First-principles data

monoclinic LuGaNb2O8 [Cm, monoclinic] by DFT-r2SCAN → average volume per atom 14 Å³/atom
monoclinic Ga5P3As2 [Cm, monoclinic] by DFT (LDA) → average volume per atom 21 Å³/atom
tetragonal AuCd2AlSe4 [I-42m, tetragonal] by DFT (LDA) → average volume per atom 25 Å³/atom
tetragonal AgSc3As2Se2 [P-4m2, tetragonal] by WC → average volume per atom 27 Å³/atom
tetragonal Zr2TiNi [P4mm, tetragonal] by DFT-r2SCAN → average volume per atom 18 Å³/atom
cubic LiNbRhIn [F-43m, cubic] by WC → average volume per atom 16 Å³/atom
tetragonal Ta2VC3 [P4/nmm, tetragonal] by DFT-HSE06 → average volume per atom 10 Å³/atom
orthorhombic TaNbMo2P4 [Pmm2, orthorhombic] by r²SCAN+SOC → average volume per atom 15 Å³/atom
Ag2O3 [Fdd2] by DFT-r2SCAN → average volume per atom 13 Å³/atom [expt.: volume 12.36 Å³/atom (diffraction)]
trigonal Ag2Sn3 [P-3m1, trigonal] by DFT-PBEsol → average volume per atom 24 Å³/atom
orthorhombic SrZnHgAl2 [Cmcm, orthorhombic] by PET-OMAD-S (machine-learned potential) → average volume per atom 21 Å³/atom
Zr2CdN [Cmcm] by HISS → average volume per atom 17 Å³/atom
ZrSi [F-43m] by PET-OMAD-S (machine-learned potential) → average volume per atom 27 Å³/atom [expt.: ZrSi (Cmcm): volume 17.49 Å³/atom (diffraction)]
Mg2NiPd [Fm-3m] by DFT-PBEsol → average volume per atom 15 Å³/atom
monoclinic Zr2TaNbO8F2 [P2, monoclinic], under biaxial strain of +1.5% in the (001) plane by DFT-PBEsol → average volume per atom 13 Å³/atom
monoclinic K6Hg3O [C2/m, monoclinic] by DFT (LDA) → average volume per atom 33 Å³/atom